DFT results

compound & space group & case & functional & remark & result & observed \\
\hline
Cu$_3$Nb$_2$O$_8$ & P$\bar{1}$, No. 2 & - & HSE06 & not the ground state & bulk modulus 113 GPa & - \\
TbC3O6H3 & R3m & - & BEEF-vdW & - & density of states within about 0.4 eV of the Fermi level 0.289 states/eV per atom; spin polarisation near the Fermi level -100 %; largest spin moment on one atom 5.794 μB & ordered moment = 8.86 μB (for Tb, 1.5 K, neutron powder diffraction in a 3 T field) \\
hexagonal InGaO3 & P63/mmc & P substituting for Ga, 25% P & HSE06 & - & calculated gap between filled and empty levels 0.397 eV & - \\
Ga4TeSeS2 & Cm & - & HSE06+D3(BJ) & - & onset of strong absorption (10 per μm) 3.409 eV; reflectance at 589 nm 24.09 %; refractive index at 589 nm 2.925; extinction coefficient at 589 nm 0.089; refractive index at 193 nm 2.283; extinction coefficient at 193 nm 2.229 & - \\
In$_3$Ga$_4$AlSb$_8$ & Cm, No. 8 & neutral Sb on the In site (site 1 of 3), calculated in a cell of 48 atoms & r²SCAN & doubtful: the moment doesn't fit the electron count, so bands are partly filled on this k-mesh & net spin moment of the cell 0.661 μB; largest spin moment on one atom 0.143 μB & - \\
Ag$_2$InGaO$_4$ & P$\bar{3}$m1, No. 164 & Se-on-O substitution (next to 1 Ag and 3 Ga), substituted fraction x = 1/16 & HSE06 & - & calculated widest gap near the Fermi level 1.726 eV; calculated gap between filled and empty levels 1.726 eV & - \\
bcc gold & - & substitutional Nb, substituted fraction x = 1/32 & r²SCAN+D3(BJ)-ATM & - & density of states within about 0.4 eV of the Fermi level 0.336 states/eV per atom & - \\
CaSn$_2$ (11$\bar{2}$0) & R$\bar{3}$m, No. 166 & 11.1-Å-thick slab & r²SCAN & - & work function 3.95 eV & - \\
FeBiO$_4$ (110) & I4$_1$md, No. 109 & 9.7-Å-thick slab & HSE06 & - & electron affinity 5.74 eV & - \\
Y$_5$Ge$_3$O & P6$_3$/mcm, No. 193 & Sc-on-Y substitution (8-fold site), substituted fraction x = 1/20 & HSE06 & doubtful: it includes the strain energy of another functional's geometry & substitution energy -0.04 eV & - \\
Ba$_4$Mg$_3$ & I4/mmm, No. 139 & - & v2-sregTM & - & density of states within about 0.2 eV of the Fermi level 0.892 states/eV per atom & - \\
U2Ni2Sn & P4/mbm & (100) surface, 6.7 Å film & PET-OMat-S (machine-learned potential) & - & surface energy 1.53 J/m² & - \\
La$_2$Sc$_4$Ge$_3$O$_2$ & I4/mmm, No. 139 & - & PBEsol & - & density of states within about 0.4 eV of the Fermi level 0.577 states/eV per atom; shear modulus (Hill average) 54.05 GPa; Young's modulus (Hill average) 134.3 GPa; elastic constant C11 176.1 GPa; elastic constant C12 79.44 GPa; elastic constant C13 35.64 GPa & - \\
Sc2N & P63mc & (11-20) surface, 4.8 Å film & HISS & - & calculated band gap 0.00 eV & - \\
KAgF$_6$ & R$\bar{3}$m, No. 166 & - & HSE06 & - & calculated band gap 3.62 eV & - \\
2H-niobium diselenide & - & Pt-on-Nb substitution, substituted fraction x = 1/8 & HSE06+D3(BJ) & doubtful: it includes the strain energy of another functional's geometry & substitution energy 1.77 eV & - \\
CoNiCuAl$_3$ (110) & P4mm, No. 99 & 8.1-Å-thick slab & HSE06 & - & magnetic moment 0.21 μB per atom & - \\
RbAuCl$_4$ (rubidium tetrachloroaurate) & C2/c, No. 15 & neutral Cl vacancy (2-fold site), calculated in a cell of 36 atoms & DD-RSH-CAM & - & calculated widest gap near the Fermi level 3.805 eV; calculated gap between filled and empty levels 3.805 eV; net spin moment of the cell 1 μB; largest spin moment on one atom 0.420 μB & undoped RbAuCl4 (layered ABX4 type, monoclinic, C2/c): optical gap = 2.37 eV (powder absorption spectroscopy) \\
CsKNaP & P$\bar{3}$m1, No. 164 & neutral K vacancy, calculated in a cell of 32 atoms & LDA & - & net spin moment of the cell 0.937 μB; largest spin moment on one atom 0.080 μB & - \\
SnS$_2$ (tin disulfide) & Fd$\bar{3}$m, No. 227 & Mg-on-Sn substitution, with 6.25% magnesium & DD-PBE0 & - & calculated widest gap near the Fermi level 1.366 eV; net spin moment of the cell 2 μB; largest spin moment on one atom 0.186 μB & undoped SnS2 (CdI2 type, berndtite, P-3m1): band gap = 2.2 eV \\
fluorite-type PtIn$_2$ & - & As-on-Pt substitution, substituted fraction x = 1/8 & r²SCAN & - & substitution energy 1.07 eV & - \\
In$_2$Ga$_2$PSb$_3$ & P3m1, No. 156 & neutral P self-interstitial, 32-atom supercell, referenced to the pure elements & PBEsol & doubtful & formation energy 1.77 eV & - \\
TaNb$_4$Fe & C2/m, No. 12 & - & HSE06 & - & volume 17.2 Å³ per atom & - \\
CoNi4Cu2 & C2/m & - & EAM (force field) & - & shear modulus (Hill average) 77.00 GPa; Young's modulus (Hill average) 199.6 GPa; highest zone-centre vibration of the computed cell 288.6 cm⁻¹; energy of mixing from Co5Cu2 and Ni5Cu2 in the C2/m structure 0.239 meV/atom; Poisson's ratio (Hill average) 0.296; longitudinal speed of sound in a polycrystal 5.457 km/s & - \\